At the DFT (PBE) level, trigonal ordered Mg0.25Zn0.75Te in P3m1, #156 shows a volume of 30.7 Å³/atom.
According to PBE+U, rhombohedral Li3Cr4O8 in R-3m, #166 has a lattice constant a of 5.920 Å and a lattice constant c of 14.58 Å.
At the DFT (LDA) level, Sr3ZrTi2O9 in Cmmm (-0.75% biaxial strain in the (001) plane) shows a volume of 12.2 Å³/atom.
According to PW91, wurtzite aluminum nitride in P63mc, #186 has a hole mass (harmonic mean over directions) of 0.660 m_e.
According to DFT (PBEsol), monoclinic ordered Ge0.4375Si0.5625 in Pm, #6 (+2.4% biaxial strain in (010), no Poisson relaxation) (remark: doubtful) has a mean electron mass of 0.23 m_e.
Measurements on unstrained Rb2SbBr6 (I41/amd) find a volume of 34.54 Å³/atom (diffraction). At the DFT (PBEsol) level, cubic rubidium hexabromoantimonate(IV) (Rb2SbBr6) in Fm-3m, #225 ((001) in-plane biaxial strain of -3%) shows a volume of 32.3 Å³/atom.
According to DFT (LDA), trigonal ordered CdS0.5Te0.5 in P3m1, #156 (+3% biaxial strain in (0001), no Poisson relaxation) has an energy relative to the unstrained cell of 17.52 meV/atom and a mean in-plane stress, positive in tension of 3.041 GPa.
At the PBE+D3(BJ) level, BiVS4 in P2/m (+0.75% uniaxial strain along [010]) shows a volume of 20.3 Å³/atom.
According to DFT (PBEsol), CdCuO2 in P3m1 (+1.6% uniaxial strain along [0001]) has a volume of 13.5 Å³/atom.
At the DFT (PBEsol) level, rhombohedral AgCu2Al2 in R3m, #160 shows a volume of 14.1 Å³/atom.
At the DFT (PBE) level, monoclinic ordered K0.5Li0.5HTe in Pm, #6 shows a hole mass (harmonic mean over directions) of 0.798 m_e.
At the DFT (PBEsol) level, rhombohedral BaSnPCl in R3m, #160 shows an energy of formation of -1.17 eV/atom.
At the r2SCAN+rVV10 level, tetragonal copper indium oxide (CuInO2) in P4mm, #99 (remark: doubtful: it includes the strain energy of another functional's geometry) shows an energy of formation of -0.91 eV/atom.
At the DFT (PBEsol) level, a sheet of germanium telluride (GeTe) shows an electron affinity of 3.48 eV.
At the DFT (PBEsol) level, monoclinic Sn5Ge7 in C2, #5 ((010) in-plane biaxial strain of +1.5%) shows a volume of 24.7 Å³/atom.
According to optB88-vdW, rhombohedral TaV6N7 in R-3, #148 has a density of states within about 0.4 eV of the Fermi level of 0.684 states/eV per atom.
According to PBE+D3(BJ), orthorhombic NbMo2ReS8 in Imm2, #44 ((010) in-plane biaxial strain of -0.75%) has a volume of 17.2 Å³/atom.
Measurements on CuAlO2 (delafossite 3R, R-3m) find a highest zone-centre phonon of 773 cm⁻¹ (powder, 300 K, Raman spectroscopy). According to AM05, tetragonal copper aluminum oxide (CuAlO2) in P4mm, #99 (remark: doubtful; without LO-TO splitting) has a top optical phonon of 842 cm-1.
At the MACE-MPA-0 (machine-learned potential) level, ZrSiC2 in P3m1 (+2% biaxial strain in the (0001) plane) shows an energy relative to the unstrained cell of 8.161 meV/atom and a mean in-plane stress, positive in tension of 4.693 GPa.
According to revPBE, VW2NbC4 in Pmm2 (at 5 GPa) has a density of states within about 0.2 eV of the Fermi level of 0.663 states/eV per atom.
According to PET-OMat-S (machine-learned potential), trigonal Pd2Ni7Sn3 in P3m1, #156 has a lowest optical phonon at the zone centre (negative if imaginary) of 35.30 cm⁻¹.
At the PET-OMat-S (machine-learned potential) level, AgCu2Al in R-3m shows a volume of 14.0 Å³/atom.
According to SevenNet-l3i5 (machine-learned potential), InAlO3 in R32 (remark: without LO-TO splitting) has a top optical phonon of 672 cm-1.
According to PET-OMAD-S (machine-learned potential), cubic BiInH6 in Fm-3m, #225 has an energy of formation of 0.37 eV/atom.